DFT results

[SevenNet-l3i5+D3(BJ) (machine-learned potential)] InN2Sc (P-4m2, no. 115), +1% (001) biaxial strain: energy relative to the unstrained cell = 1.086 meV/atom, mean in-plane stress, positive in tension = 1.158 GPa
[DFT-PBE] MgO6Zn5 (P3m1, no. 156), (10-10) plane strained biaxially by +1.6%, remaining dimensions unchanged: energy relative to the unstrained cell = 5.048 meV/atom, mean in-plane stress, positive in tension = 4.216 GPa
[PBE+D3(BJ)] S7SeSn2V2 (P3m1, no. 156): lattice constant a = 3.496 Å, lattice constant c = 22.62 Å, density = 4.459 g/cm³, mean distance to the nearest neighbour = 2.479 Å, shortest distance from Sn to its first shell of neighbours = 2.537 Å, longest distance from Sn to its first shell of neighbours = 2.539 Å
[HSEsol] ε-FeSi (P213), -1.5% uniaxial strain along [111] (remark: doubtful: the step to a band edge, which was taken from another method's bands, may not hold here): theoretical smallest direct gap = 1.316 eV; vs measured: unstrained FeSi (cubic FeSi (B20), P213): smallest direct gap = 0.07 eV (single crystal, 7 K, spectroscopic ellipsometry)
[SevenNet-l3i5 (machine-learned potential)] Ba2MoO8RuSr2 (Amm2, no. 38), +2% (001) biaxial strain: volume = 16 Å³/atom
[PBEsol+D3(BJ)] zinc-blende CSn, uniaxial strain ∥ [110]: +0.8%: theoretical smallest direct gap = 0.849 eV
[DFT (LDA)] Ni3Se2 (R32, no. 155), constrained to the Ni3S2 lattice: density of states within about 0.2 eV of the Fermi level = 0.321 states/eV per atom
[GFN1-xTB (tight binding)] AsGa, +1.5% (001) biaxial strain: energy relative to the unstrained cell = 2.684 meV/atom, mean in-plane stress, positive in tension = 1.168 GPa